Calculated properties

| Formula | System | Method | Atomic volume [Å³ per atom] | observed |
|---|---|---|---|---|
| alpha-cesium lead triiodide | external pressure of 1 GPa | LDA | 45 | CsPbI3 (Pnma) at ambient pressure: volume 44.39 Å³/atom (293 K, diffraction) |